First-principles data

Compound; Space group; System; Theory; Result; measured
Ag8Cd3AuGe4Te12Se4; Cm; (10-1) slab; r2SCAN+rVV10; surface energy γ 0.39 J/m²; -
ZrHg3; Pm-3m; -; GGA-PBEsol; ΔEf -0.20 eV/atom; -
Cd2TeSe; P-4m2; S in an interstitial position; r2SCAN+rVV10; "binding energy (BE) of one additional S atom -0.88 eV; effective volume of one added sulfur atom 24.2 Å³; change in the cell's net magnetic moment due to a single sulfur interstitial 0.00 Bohr magnetons"; -
chalcopyrite silver indium disulfide; I-42d; -; DD-r2SCANH with spin-orbit coupling; DD-r2SCANH minimum direct gap minus fundamental gap 0.00 eV; -
Ca2PF; R-3m; -; r²SCAN; cell volume per atom 20.9 Å^3/atom; -
LiScO2; I41/amd; -; r²SCAN; "crystallographic density Dx 3.44 g/cm3; decomposition energy (negative if stable) -68 meV/atom; crystal binding energy relative to isolated atoms 6.06 eV/atom"; -
boric oxide; R-3c; -; r²SCAN; B0 15 GPa; B2O3 (amorphous): bulk modulus = 12.1 GPa (293 K)
La2HfO5; Pnma; -; HSE; "calculated smallest valence-to-conduction band separation at the same k-point 5.62 eV; calculated Eg (with SOC) 5.56 eV"; -
Nb2As4O15; P21; -; an optimally tuned hybrid (PBE-based); "tuned amount of Fock exchange in the short range 30.4 %; quadratic spread of the Wannier function used to tune the functional 1.42 Å²"; -
In4SeS5; Pmmn; -; r²SCAN; ΔEf -0.69 eV/atom; -
La2Ir2In; C2/c; -; r²SCAN; net spin moment 0.00 μ_B/atom; -
ScNb3O9; P21/m; (11-1) surface; r²SCAN; surface energy γ 0.68 J/m²; -
Ba24Sr11CaO36; Pmm2; -; r2SCAN0; "crystallographic density Dx 5.75 g/cm3; decomposition energy (negative if stable) 29 meV/atom"; -
Ca2Mn2As2O; C2/m; (40-1) slab; r²SCAN; surface energy γ 0.72 J/m²; -
calcium monoaluminate; P21/m; -; an estimate of Ce³⁺'s light (PBEsol ΔSCF and a learned potential's force constants, scaled to measurement); estimated photon energy of 5d → 4f emission from trivalent cerium 3.04 eV; -
Th2Os2Ga; C2/c; -; r2SCAN+rVV10; net spin moment 0.00 μ_B/atom; -